Calculated properties

Crystal & Space group & Functional & Volume [A^3/atom] & measured \\
\hline
HfNiGa & P-62m & DFT-r2SCAN & 15.2 & - \\
Os$_2$BaO$_6$ & P$\bar{3}$1m, no. 162 & DFT-HSE06 & 15.2 & - \\
RbClO$_4$ & C2/m, no. 12 & DFT-r2SCAN & 16.2 & RbClO4 (Pnma): volume 16.82 Å³/atom (diffraction) \\
NaPd2O4 & R-3m & DFT-r2SCAN & 11.2 & - \\
Sc$_2$KSe$_6$ & Immm, no. 71 & r2SCAN+rVV10 & 25.0 & - \\
NiCeBN & P4/nmm, no. 129 & DFT-PBE & 12.2 & - \\
gamma-MgH2 & Pbcn & DFT-r2SCAN & 9.9 & MgH2 (P42/mnm): volume 10.27 Å³/atom (diffraction) \\
Hg$_2$Mg$_3$Li$_4$ & R3, no. 146 & DFT-r2SCAN & 19.0 & - \\